MACE-MPA-0 (machine-learned potential) run on VMnIrNi (space group #47), +2% uniaxial strain along [100], other dimensions held (remark: without LO-TO splitting) finished: highest phonon wavenumber at q = 0 (without LO–TO splitting) = 245 cm⁻¹
WC run on TaNi2Si2 (space group #139), at 10 GPa (remark: without LO-TO splitting) finished: highest phonon wavenumber at q = 0 (without LO–TO splitting) = 611 cm⁻¹
r2SCAN meta-GGA run on MgZn4STe4 (space group I-4) (remark: without LO-TO splitting) finished: highest phonon wavenumber at q = 0 (without LO–TO splitting) = 278 cm⁻¹
r2SCAN meta-GGA run on K2RbBiF6 (space group R3), +3% biaxial strain in the (11-20) plane (remark: without LO-TO splitting) finished: highest phonon wavenumber at q = 0 (without LO–TO splitting) = 421 cm⁻¹
MACE-MPA-0 (machine-learned potential) run on Ta2WSiC4 (space group #156), -1.6% biaxial strain in the (0001) plane (remark: without LO-TO splitting) finished: highest phonon wavenumber at q = 0 (without LO–TO splitting) = 604 cm⁻¹
r2SCAN+D3(BJ) run on rhombohedral WS2 (remark: without LO-TO splitting) finished: highest phonon wavenumber at q = 0 (without LO–TO splitting) = 439 cm⁻¹; vs measured: WS2 (P63/mmc): highest zone-centre phonon = 438.3 cm⁻¹ (powder, 300 K, infrared reflectance)
rVV10 run on CdSn2I6 (space group #12), +0.5% uniaxial strain along [100] (remark: without LO-TO splitting) finished: highest phonon wavenumber at q = 0 (without LO–TO splitting) = 132 cm⁻¹
PET-OMAD-S (machine-learned potential) run on Ba2PtCuSb2 (space group #187) (remark: without LO-TO splitting) finished: highest phonon wavenumber at q = 0 (without LO–TO splitting) = 181 cm⁻¹
vdW-DF2 run on In4P2AsSb (space group #156) (remark: without LO-TO splitting) finished: highest phonon wavenumber at q = 0 (without LO–TO splitting) = 270 cm⁻¹
GGA-PBEsol run on LuCu4Ga (space group Cmmm) (remark: without LO-TO splitting) finished: highest phonon wavenumber at q = 0 (without LO–TO splitting) = 297 cm⁻¹
r2SCAN meta-GGA run on Hf2MoN3 (space group #71) (remark: without LO-TO splitting) finished: highest phonon wavenumber at q = 0 (without LO–TO splitting) = 561 cm⁻¹
GFN1-xTB (tight binding) run on SnGe7 (space group #121) (remark: without LO-TO splitting) finished: highest phonon wavenumber at q = 0 (without LO–TO splitting) = 235 cm⁻¹; vs measured: Ge0.875Sn0.125 (alloy, diamond cubic, biaxially strained, Fd-3m): highest zone-centre phonon = 295 cm⁻¹ (film, 125 K, Raman spectroscopy)